Simulation summary

| Compound | Space group | Case | Theory | Remark | Result | measured |
|---|---|---|---|---|---|---|
| (11-20) hexagonal RbZnP surface | P-6m2 | 10.1 Å thick | DFT-LDA | - | electron affinity χ 2.56 eV | - |
| tetragonal MnCoNi2 | P4/mmm | vanadium-on-Mn substitution, 1/8 substitution | DFT (PBEsol) | - | energy of substitution -0.92 eV | - |
| PtCu4Ag | C2/m | - | EAM (force field) | doubtful: it relaxed to a cell whose proportions differ from the given one's by over 8% | bulk modulus 108 GPa | - |
| MnNi2Al3 | - | thin film exposing the (110) face, thickness ~8 Å, In replacing the outermost Al atoms | HSEsol | - | density of states within about 0.2 eV of the Fermi energy 0.299 states/eV per atom; electron spin polarization in an energy window around EF -13.61 %; max. atomic spin moment ms 3.710 Bohr magnetons | - |
| Fe12PtPd3 | Im-3m | Cu substituting for Pd, 1 in 6 | DFT (PBEsol) | - | lattice parameter a 7.318 angstrom; ⟨d⟩ from the doped site to its 12 NNs 2.546 angstrom; relative change in mean atomic volume -1.113 % | - |
| tetragonal HfTaN | P4/nmm | Zr-on-Ta substitution (Zr_Ta), 1/8 substitution | r2SCAN-L | - | density of states within about 0.4 eV of the Fermi energy 0.465 states/eV per atom | - |
| orthorhombic MgP2 | Cmce | Sb-on-P substitution (Sb_P) (3-fold site), 1/48 substitution | DFT (PBEsol) | doubtful: the cell isn't fully relaxed | calculated largest gap near EF 0.561 eV; calculated gap between the highest occupied and lowest unoccupied levels 0.561 eV | - |
| tetragonal Mn2CoAl | P4mm | - | BEEF-vdW | - | magnetic moment 1.73 μ_B/atom | Mn2CoAl (F-43m): net moment = 0.482 μB/atom (on a polycrystal) |
| (001) orthorhombic Mn6Co5Ni surface | Immm | 18.0 Å thick | HSE06 hybrid DFT | doubtful: it includes the strain energy of another functional's geometry | γ_surf 1.18 J m⁻² | - |
| orthorhombic Ca2MnO3 | Immm | - | DFT (PBEsol) | - | G_Hill 63.13 GPa; polycrystalline Young's modulus (Hill) 162.7 GPa; max. atomic spin moment ms 4.307 Bohr magnetons; Hill-averaged Poisson ratio 0.288; longitudinal sound speed in the polycrystalline material 7.236 km/s; S-wave velocity of the polycrystalline material 3.946 km/s | - |
| HfZrInAl | P4mm | - | r2SCAN meta-GGA | - | density of states within about 0.4 eV of the Fermi energy 0.624 states/eV per atom | - |
| Si | Ia-3 | Co substituting for Si, 1 in 64 | PBEsol+DMFT | - | maximum PM-phase persistent d-shell moment 0.245 Bohr magnetons; maximum instantaneous local moment of a d shell 1.340 Bohr magnetons | - |
| tetragonal AuCu2Zn | P4/mmm | - | r2SCAN-L | - | density of states within about 0.4 eV of the Fermi energy 0.303 states/eV per atom | - |
| MnAuZn2 | I-4m2 | (100) surface, 4.0 Å film | HSE06 hybrid DFT | - | density of states within about 0.2 eV of the Fermi energy 0.326 states/eV per atom; max. atomic spin moment ms 4.577 Bohr magnetons | - |
| Sn2OFBr | Cmme | (110) surface, 7.7 Å film | DFT-LDA | - | IP 5.24 eV | - |
| YPt3P | Pm | Se substituting for P, 1 in 6 | PET-MAD-S 1.6 (machine-learned potential) | - | energy of substitution 1.75 eV | - |
| (110) tetragonal ordered Hf1.5Ti0.5Pd surface | P4mm | 9.1 Å thick | r2SCAN meta-GGA | - | vacuum work function 3.91 eV | - |
| TiO2-II | Pbcn | Ir-on-Ti substitution (Ir_Ti), 1/8 substitution | DFT (PBEsol) | - | energy of substitution 7.66 eV | - |
| MgHgTe2 | P-4m2 | neutral Hg vacancy, 32-atom cell, from the pure elements | r2SCAN meta-GGA | doubtful | ΔEf 2.20 eV | - |
| Sc5Co2As | Fmmm | Ge substituting for As, 1 in 4 | r2SCAN meta-GGA | - | lattice parameter a 9.370 angstrom; length of lattice vector b 9.366 angstrom; lattice constant c 13.67 angstrom; ⟨d⟩ from the doped site to its 8 NNs 2.889 angstrom; relative change in mean atomic volume 1.171 % | - |
| TlF | - | (010) film, about 9 Å thick, with K for the outermost Tl | DFT-LDA | - | IP 4.70 eV | - |
| (11-20) rhombohedral BaOsF6 surface | R-3m | 3.8 Å thick | DFT (PBEsol) | - | magnetic moment 0.25 μ_B/atom | - |
| (010) orthorhombic LiTaO3 surface | Cmcm | 7.5 Å thick | SCAN | doubtful: it includes the strain energy of another functional's geometry | γ_surf 3.34 J m⁻² | - |
| monoclinic MgPb3SnS5 | Cm | - | HSE06 hybrid DFT | - | calculated largest gap near EF 0.885 eV; calculated gap between the highest occupied and lowest unoccupied levels 0.885 eV | - |